First-principles data

TiZrPbSrO₆ in Pmm2
functional: PBE
volume: 13.8 Å³/atom

sederholmite (NiSe)
functional: BLYP
volume: 17.2 Å³/atom
observed: volume 15.55 Å³/atom (diffraction)

γ-AlTi
functional: PBE
volume: 16.2 Å³/atom

CdMg₃H₅F₃ in Amm2
functional: SevenNet-0 (machine-learned potential)
volume: 12.0 Å³/atom

Sn₂GeSi₅ in P1
functional: PET-OMAD-S (machine-learned potential)
volume: 23.5 Å³/atom

LaIn3 in Pm-3m
functional: PBEsol
volume: 26.0 Å³/atom

ZrGeSi in Fdd2
functional: PET-OMat-S (machine-learned potential)
volume: 17.6 Å³/atom

ZnMgS₂ in Cm
functional: PBEsol
volume: 20.9 Å³/atom

Sn₂SSe in R3̄m
functional: PET-MAD-S 1.6 (machine-learned potential)
volume: 26.0 Å³/atom

TaNbS8 in P422
functional: WC
volume: 18.3 Å³/atom

PbSnS2 in R-3m
functional: PBE
volume: 26.0 Å³/atom

Ag₆LiKSe₄ in Cm
functional: PET-OMAD-S (machine-learned potential)
volume: 22.5 Å³/atom

CoFe₄ in R3̄m
functional: PBEsol
remark: doubtful
volume: 9.8 Å³/atom

TiOBr in Pmmn
functional: LDA
volume: 16.9 Å³/atom
observed: volume 18.77 Å³/atom (diffraction)

TiMoCo in Ima2
functional: MACE-MPA-0 (machine-learned potential)
volume: 14.1 Å³/atom

YRe2GeC in Cmcm
functional: PET-MAD-S 1.6 (machine-learned potential)
volume: 15.9 Å³/atom

TiHfGe₂O₈ in Pm
functional: SevenNet-0 (machine-learned potential)
volume: 17.3 Å³/atom

TiHfPbSrO₆ in I4̄
functional: SevenNet-0+D3(BJ) (machine-learned potential)
volume: 13.0 Å³/atom

orthorhombic BaCl2 in Pnma
functional: PET-OMat-S (machine-learned potential)
volume: 30.8 Å³/atom
observed: volume 29.24 Å³/atom (diffraction)

ZrHfO₄ in I4̄m2
functional: SevenNet-0 (machine-learned potential)
volume: 14.6 Å³/atom

In₂TeSe in P4/mmm
functional: PBE+D3(BJ)
volume: 27.4 Å³/atom

simple cubic Se
functional: LDA
volume: 21.1 Å³/atom
observed: Se (P21/c): volume 30.28 Å³/atom (diffraction)

Pb₂Ge₂SSeTe₂ in Pmm2
functional: SevenNet-l3i5 (machine-learned potential)
volume: 29.3 Å³/atom

Ba3Ti2SnO9 in Cmmm
functional: PBE+U
volume: 13.8 Å³/atom

TaScO₄ in C2/m
functional: SevenNet-0 (machine-learned potential)
volume: 14.0 Å³/atom

InNi₂Ti₂ in P4₂/mnm
functional: PET-OMAD-S (machine-learned potential)
volume: 14.5 Å³/atom

Fe₂As in P4/nmm
functional: SevenNet-l3i5 (machine-learned potential)
volume: 12.8 Å³/atom
observed: volume 13.10 Å³/atom (diffraction)

TaTiN2 in P4/mmm
functional: SevenNet-0 (machine-learned potential)
volume: 10.3 Å³/atom

Ga₃AsSb₂ in P3m1
functional: PET-OMat-S (machine-learned potential)
volume: 28.0 Å³/atom

SbAs in R3m
functional: CHGNet 0.3.0 (machine-learned potential)
volume: 28.8 Å³/atom
observed: SbAs (R-3m): volume 25.35 Å³/atom (diffraction)

NiCoFe₂ in Pmmm
functional: SevenNet-l3i5 (machine-learned potential)
volume: 11.4 Å³/atom

SnS in Pnma
functional: SevenNet-0 (machine-learned potential)
volume: 25.6 Å³/atom
observed: volume 24.31 Å³/atom (diffraction)